Calculations on 1T-TiSe2 (P-3m1) with rVV10 yield an elastic tensor component C33 of 45.6 GPa, an elastic tensor component C44 of 13.4 GPa and an elastic tensor component C66 of 39.9 GPa. Experimentally, it has a C33 of 39 GPa, a C44 of 14.3 GPa and a C66 of 39 GPa (trigonal, single crystal, inelastic neutron scattering). With r²SCAN+D3, we obtain for LaCuOSe (No. 129) a cell length a of 4.038 Å and a cell parameter along the c axis of 8.730 Å. Measurements on it find a = 4.067, c = 8.801 Å. Calculations on Ba₂ZnV₂O₈ (No. 14) with optB86b-vdW yield a computed smallest direct band-gap energy Eg,dir of 3.46 eV. Calculations on Cs5P5Se12 (P-4) with MS2 yield a cell length a of 14.205 Å and a cell parameter along the c axis of 7.638 Å. In experiments on it, a = 13.968, c = 7.546 Å (292 K, diffraction). With GGA-PBE, we obtain for Ca3WO6 (P21/c) a cell length a of 5.572 Å, a unit cell dimension b of 5.853 Å, a cell parameter along the c axis of 9.794 Å and a lattice parameter β of 124.48 deg. Experiment gives it a = 5.54, b = 5.79 Å (powder XRD, on the paper's own axes). Calculations on orthorhombic LaInO₃ (No. 62) with PBE+D3 yield a ΔHf of -2.6 eV per atom. Calculations on Sb₂O₅ (No. 15) with vdW-DF-cx yield a ΔHf of -1.3 eV per atom. As measured, it has a formation enthalpy of -971.9 kJ/mol, or -1.439 eV/atom (298 K). With B3LYP, we obtain for Fe₇C₃ (No. 62) (remark: it relaxed far from the starting structure) an incompressibility of 147 GPa. In experiments on Fe7C3 (hexagonal, ferromagnetic, P63mc), the bulk modulus is 186 GPa (300 K, powder XRD in diamond-anvil cell). Calculations on LuIr2 (Fd-3m) with r²SCAN yield a ΔHf of -0.9 eV per atom. Calculations on Fe₂B₂O₅ (No. 2) with B3LYP yield a site-resolved spin magnetic moment of Fe of 3.41 Bohr magnetons. With DFT-LDA, we obtain for delafossite CuGaO₂ (No. 166) a NAC-corrected ω_max at Γ of 763 cm-1. Calculations on tetragonal BiOCl with DFT-LDA yield a NAC-corrected ω_max at Γ of 533 cm-1. Calculations on rock-salt AgBr (Fm-3m) with rVV10 yield an isotropic modulus of rigidity of 10.2 GPa, an isotropic Young's modulus of 28.4 GPa, an isotropic transverse contraction ratio of 0.396, an elastic tensor component C11 of 68.5 GPa, an elastic tensor component C12 of 33.7 GPa and an elastic tensor component C13 of 33.7 GPa. In experiments on it, the shear modulus is 8.89 GPa (rock salt, 298 K, Hill average of single-crystal constants, ultrasonic pulse), the Young's modulus is 25.3 GPa, the Poisson's ratio is 0.398 (rock salt, 298 K, Hill average of single-crystal constants, ultrasonic pulse), the C11 is 56.3 GPa (bromyrite, single crystal, 299 K) and the C12 is 33 GPa (single crystal, 293 K, ultrasonic). With r²SCAN+rVV10, we obtain for AlB2-type NbB₂ a V/N of 9 Å3/atom. With AM05, we obtain for BaMn₂P₂ (No. 139) a site-resolved spin magnetic moment of Mn of 1.31 Bohr magnetons. In experiments on it, the ordered moment is 4.2 μB (ThCr2Si2-type tetragonal, powder, for Mn, neutron diffraction). Calculations on zircon-type TmPO₄ with MS2 (remark: without LO-TO splitting) yield a highest optical phonon frequency at Γ of 1062 cm-1. In experiments on it, the highest zone-centre phonon is 1065 cm⁻¹ (single crystal, 295 K, polarised Raman scattering).